Task: estimate the SevenNet-l3i5 (machine-learned potential) result for Sr2AsCl [R-3m] (remark: without LO-TO splitting).
Answer: highest zone-center phonon 160 cm-1

Task: estimate the hybrid DFT (HSE06) result for Ag3VSSe3 [R3m] (remark: without LO-TO splitting).
Answer: highest zone-center phonon 414 cm-1

Q: What does DFT-PBEsol give for AgCd2BO4 [I-42m] (remark: without LO-TO splitting)?
A: The highest zone-center phonon is 834 cm-1.

Q: What does hybrid DFT (HSE06) give for BaZnGa3 [I4mm] (remark: without LO-TO splitting)?
A: The highest zone-center phonon is 181 cm-1.

Experiment gives unstrained MoTe2 (P63/mmc) a highest zone-centre phonon of 290 cm⁻¹ (micro-Raman).
Task: estimate the r2SCAN+rVV10 result for 2H-MoTe2 [P63/mmc] (+1% uniaxial strain along [11-20]) (remark: without LO-TO splitting).
Answer: highest zone-center phonon 292 cm-1

Task: estimate the hybrid DFT (HSE06) result for Sc2BAlN4 [P3m1] (remark: without LO-TO splitting).
Answer: highest zone-center phonon 1156 cm-1

Q: What does DFT (r2SCAN) give for SnHg2ZnTe4 [P-4m2] (remark: without LO-TO splitting)?
A: The highest zone-center phonon is 168 cm-1.

Task: estimate the DFT (LDA) result for Pb3HgS2Se2 [R3m] (remark: without LO-TO splitting).
Answer: highest zone-center phonon 224 cm-1

Q: What does DFT-PBEsol give for LaAgPt2Al2 [Cccm] (remark: without LO-TO splitting)?
A: The highest zone-center phonon is 365 cm-1.

Task: estimate the BEEF-vdW result for NaNbOCl4 [C2] (remark: without LO-TO splitting).
Answer: highest zone-center phonon 750 cm-1

Q: What does DFT (r2SCAN) give for Ge9C [R3m] (-0.8% uniaxial strain along [0001]) (remark: without LO-TO splitting)?
A: The highest zone-center phonon is 643 cm-1.

Task: estimate the PET-MAD-S 1.6 (machine-learned potential) result for ordered Sc0.25Ga0.5Al0.25N [Cmmm] (+3% biaxial strain in the (010) plane, other dimensions held) (remark: without LO-TO splitting).
Answer: highest zone-center phonon 677 cm-1

Q: What does SevenNet-l3i5 (machine-learned potential) give for MoP2 [C2/m] (at 12 GPa) (remark: without LO-TO splitting)?
A: The highest zone-center phonon is 471 cm-1.

Task: estimate the PET-OMAD-S+D3(BJ) (machine-learned potential) result for ordered InAs0.5P0.25Sb0.25 [I-4] (remark: without LO-TO splitting).
Answer: highest zone-center phonon 308 cm-1

Task: estimate the rVV10 result for ScOBr [Imma] (remark: without LO-TO splitting).
Answer: highest zone-center phonon 559 cm-1

Q: What does MACE-MPA-0 (machine-learned potential) give for MgCd2ZnO4 [R3m] (+1.8% shear strain between [0001] and [11-20]) (remark: without LO-TO splitting)?
A: The highest zone-center phonon is 557 cm-1.

Q: What does DFT (r2SCAN) give for ScAgSSe [R-3m] (remark: without LO-TO splitting)?
A: The highest zone-center phonon is 306 cm-1.

Task: estimate the PET-OMat-S (machine-learned potential) result for HfScCu [P4/mmm] (remark: without LO-TO splitting).
Answer: highest zone-center phonon 194 cm-1

Task: estimate the DFT (r2SCAN) result for LaSc2Ga2 [I4/mmm] (remark: without LO-TO splitting).
Answer: highest zone-center phonon 231 cm-1

Q: What does DFT (r2SCAN) give for CsRbLiRhBr6 [P3m1] (+3% biaxial strain in the (11-20) plane) (remark: without LO-TO splitting)?
A: The highest zone-center phonon is 267 cm-1.

As measured, SiS2 (bulk chain structure of edge-sharing tetrahedra, Ibam) has a highest zone-centre phonon of 630 cm⁻¹ (Raman).
Task: estimate the PET-OMAD-S+D3(BJ) (machine-learned potential) result for SiS2 [P21/c] (remark: without LO-TO splitting).
Answer: highest zone-center phonon 595 cm-1

Task: estimate the PET-OMat-S (machine-learned potential) result for VPtGa [P63/mmc] (remark: not the ground state; without LO-TO splitting).
Answer: highest zone-center phonon 225 cm-1

Q: What does DFT (r2SCAN) give for rock-salt HfN [Fm-3m] (+5.4% shear strain between [001] and [110]) (remark: without LO-TO splitting)?
A: The highest zone-center phonon is 497 cm-1.

Task: estimate the DFT (r2SCAN) result for Ca2ThS4 [Cmmm] (-3% uniaxial strain along [001]) (remark: without LO-TO splitting).
Answer: highest zone-center phonon 290 cm-1

When LaTaO4 (P21/c) is measured, the highest zone-centre phonon is 832 cm⁻¹ (polycrystal, 97.5% dense, infrared reflectivity fit).
Task: estimate the PET-MAD-S 1.6 (machine-learned potential) result for orthorhombic LaTaO4 (remark: without LO-TO splitting).
Answer: highest zone-center phonon 802 cm-1

Task: estimate the DFT-PBEsol result for Mg2Cd4S3Se3 [P3m1] (-1% biaxial strain in the (0001) plane) (remark: without LO-TO splitting).
Answer: highest zone-center phonon 364 cm-1

Task: estimate the DFT (r2SCAN) result for Ag3PSe4 [P-43m] (remark: without LO-TO splitting).
Answer: highest zone-center phonon 364 cm-1

Task: estimate the DFT-PBEsol result for OsSbS [P21/c] (remark: without LO-TO splitting).
Answer: highest zone-center phonon 443 cm-1

Task: estimate the hybrid DFT (HSE06) result for Sc4AsP2Te [Cmmm] (remark: without LO-TO splitting).
Answer: highest zone-center phonon 307 cm-1

Q: What does SevenNet-l3i5+D3(BJ) (machine-learned potential) give for LiAuO2 [C2/m] (remark: without LO-TO splitting)?
A: The highest zone-center phonon is 559 cm-1.

Q: What does DFT (r2SCAN) give for RbCa2Cl5 [Immm] (at 4.5 GPa) (remark: without LO-TO splitting)?
A: The highest zone-center phonon is 309 cm-1.

Q: What does DFT-PBEsol give for SrPdSn2Si [I4mm] (remark: without LO-TO splitting)?
A: The highest zone-center phonon is 333 cm-1.